[optB86b-vdW] C15 TaV2 (Fd-3m): bulk modulus K = 205 GPa; vs observed: bulk modulus = 200 GPa (C15, at low temperatures)
[DFT-r2SCAN] Li2GeO3 (lithium metagermanate) (Cmc2_1): bulk modulus K = 77 GPa
[DFT-PBE] rock-salt sodium fluoride: bulk modulus K = 45 GPa; vs observed: bulk modulus = 46.5 GPa (NaCl structure, 298 K, adiabatic)
[r2SCAN+U, under hydrostatic pressure] MnWO4 (P2/c): bulk modulus K = 138 GPa; vs observed: bulk modulus = 131 GPa (single crystal, high-pressure single-crystal diffraction of Macavei and Schulz)